Simulation summary

## orthorhombic ZnSiO$_3$ (zinc metasilicate) (Imm2), input geometry with Cm symmetry
DFT (PBEsol) results
formation enthalpy: -2.17 eV/atom
lab value: ZnSiO3 (orthorhombic, Pbca): formation enthalpy -1232 kJ/mol

## trigonal ordered In$_{0.25}$Ga$_{0.75}$Se$_{0.75}$S$_{0.25}$ (P3m1), +1.5% isotropic strain within the (0001) plane
PBE+D3(BJ) results
directional harmonic mean hole mass ⟨1/m$_h$*⟩⁻¹: 0.188 mₑ
E$_{strain}$: 3.279 meV atom⁻¹
mean in-plane stress σ$_∥$ (positive = tensile): 1.458 GPa

## orthorhombic ordered Hf$_{0.5}$Zr$_{0.5}$Si (Pmc2$_1$)
DFT (PBE) results
remark: doubtful: it includes the strain energy of another functional's geometry
relative energy E$_{rel}$ (reference: Pmn21 ordering): 0.470 meV atom⁻¹

## monoclinic ordered PtCoGe$_{0.5}$Si$_{1.5}$ (Pm)
DFT (PBEsol) results
calculated density: 10.22 g/cm3
⟨d$_{NN}$⟩: 2.346 Å
a-axis lattice constant: 5.290 Å
b-axis length: 3.447 Å
cell length c: 5.923 Å
conventional unit-cell parameter β: 90.28 °

## Cd2SSe (P3m1)
LAK results
V/N: 28.5 Å³/atom

## rhombohedral RbYS$_2$ (R$\bar{3}$m), -2% isotropic strain within the (11$\bar{2}$0) plane
DFT (PBEsol) results
min. optical phonon freq. at Γ (imag. as negative): 86.11 cm^-1

## monoclinic Sc$_3$In$_3$AlN$_7$ (Cm)
MACE-MPA-0 (machine-learned potential) results
formation enthalpy: -0.83 eV/atom

## wurtzite GaN (P63mc)
DFT (PBE) results
bulk modulus K: 172 GPa
lab value: bulk modulus 187 GPa (wurtzite, high-pressure X-ray diffraction)

## rock-salt scandium monosulfide
DFT (r2SCAN) results
formation enthalpy: -2.12 eV/atom
lab value: formation enthalpy -413 kJ/mol (powder, 298 K, mass-loss Knudsen effusion)

## rhombohedral FeNi (R$\bar{3}$m)
DFT (PBEsol) results
calculated density: 8.832 g/cm3
⟨d$_{NN}$⟩: 2.472 Å
a-axis lattice constant: 2.472 Å
cell length c: 12.21 Å
average Fe-site bond length (12 nearest neighbors): 2.479 Å
lab value: FeNi (tetrataenite, P4/mmm): density 8.275 g/cm³ (calculated from cell)

## tetragonal Hg$_6$ZnS$_7$ (I$\bar{4}$m2), 2 GPa
DFT (LDA) results
a-axis lattice constant: 4.016 Å
cell length c: 40.31 Å
calculated density: 7.626 g/cm3
⟨d$_{NN}$⟩: 2.459 Å
minimum first-shell distance around Zn: 2.317 Å
longest Zn bond length in the first coordination shell: 2.317 Å

## trigonal Cd$_5$ZnS$_3$Se$_3$ (P3m1), (0001) in-plane biaxial strain of +1%, no out-of-plane cell relaxation
DFT (r2SCAN) results
⟨d$_{NN}$⟩: 2.546 Å
minimum first-shell distance around Cd: 2.553 Å
longest Cd bond length in the first coordination shell: 2.670 Å

## monoclinic ordered W$_{0.5}$Mo$_{0.5}$S$_{0.75}$Te$_{1.25}$ (Pm), uniaxial strain ∥ [100]: -1.5%
PBE+D3(BJ) results
theoretical VBM–CBM gap: 0.66 eV

## rhombohedral Li$_2$NbAsO$_6$ (R3)
DFT (PBE) results
formation enthalpy: -2.04 eV/atom

## orthorhombic VSnS$_4$ (Cmmm), 3 GPa
SevenNet-0 (machine-learned potential) results
V/N: 20.3 Å³/atom

## rhombohedral InSbNi$_2$O$_6$ (R3), +2% isotropic strain within the (0001) plane
HSEsol results
theoretical direct gap E$_g$,dir: 2.507 eV
max. atomic spin moment m$_s$: 1.685 μ_B
lab value: InSbNi2O6 (R3): ordered moment 1.89 μB (for Ni, at 1.7 K, by neutron diffraction, on a powder)

## monoclinic HfCl$_4$ (hafnium tetrachloride) (P2/c), -0.75% isotropic strain within the (001) plane
PBE+D3(BJ) results
V/N: 27.0 Å³/atom
lab value: unstrained HfCl4 (P2/c): volume 27.35 Å³/atom (diffraction)

## orthorhombic TaNb$_5$As$_2$P$_4$ (Imm2), +1% [001] uniaxial strain, lateral dimensions fixed
DFT (PBEsol) results
⟨d$_{NN}$⟩: 2.538 Å
minimum first-shell distance around Ta: 2.530 Å
longest Ta bond length in the first coordination shell: 2.548 Å

## hexagonal In$_2$PI (P$\bar{6}$m2)
hybrid DFT (HSE06) results
theoretical VBM–CBM gap: 1.26 eV

## ZB indium(III) arsenide, -2.4% isotropic strain within the (001) plane
DFT (PBE) results
E$_{strain}$: 7.621 meV atom⁻¹
mean in-plane stress σ$_∥$ (positive = tensile): -1.776 GPa

## GaAl2Sb3 (I-4m2), +0.5% uniaxial strain along [001]
DFT (PBE) results
directional harmonic mean hole mass ⟨1/m$_h$*⟩⁻¹: 0.128 mₑ
E$_{strain}$: 0.135 meV atom⁻¹
uniaxial normal stress (compression negative): 0.281 GPa

## monoclinic ordered MgS$_{0.25}$Se$_{0.5}$Te$_{0.25}$ (Cm)
DFT (r2SCAN) results
V/N: 26.9 Å³/atom

## rhombohedral TiNiSi$_4$ (R$\bar{3}$m)
DFT (PBEsol) results
remark: without LO-TO splitting
maximum zone-center phonon frequency (no LO-TO splitting): 418 cm^-1

## tetragonal NaMg$_2$Ta$_3$O$_{10}$ (P4/mmm)
B3LYP results
theoretical direct gap E$_g$,dir: 4.091 eV

## dyscrasite (Ag$_3$Sb) (Pmm2), +1.6% [100] uniaxial strain, lateral dimensions fixed
SevenNet-l3i5 (machine-learned potential) results
remark: doubtful: it relaxed to a cell whose proportions differ from the given one's by over 8%
E$_{strain}$: 1.122 meV atom⁻¹
uniaxial normal stress (compression negative): 1.090 GPa

## tetragonal ordered Sn$_{0.75}$Ge$_{0.25}$Se (I4/mmm)
DFT (r2SCAN) results
formation enthalpy: -0.32 eV/atom

## cubic Zn$_3$P$_2$ (zinc phosphide) (Ia$\bar{3}$)
RPBE results
theoretical VBM–CBM gap: 0.60 eV
lab value: Zn3P2 (tetragonal, P42/nmc): band gap 1.5 eV (direct)

## Al3As2Sb (I-4m2)
PET-OMAD-S (machine-learned potential) results
V/N: 24.9 Å³/atom

## PtSTe, freestanding sheet
DFT (LDA) results
N(E) within ~0.2 eV of E$_F$: 1.143 states/eV per atom

## monoclinic ordered In$_{0.75}$Al$_{0.25}$N (Pm)
GFN1-xTB (tight binding) results
V/N: 16.0 Å³/atom

## hexagonal Co$_6$IrNi (P$\bar{6}$m2)
LAK results
N(E) within ~0.2 eV of E$_F$: 0.691 states/eV per atom
spin polarization around the Fermi energy: -61.77 %
max. atomic spin moment m$_s$: 1.981 μ_B

## tetragonal CaAl$_2$ZrO$_6$ (P4/mmm)
DFT (r2SCAN) results
directional harmonic mean hole mass ⟨1/m$_h$*⟩⁻¹: 0.794 mₑ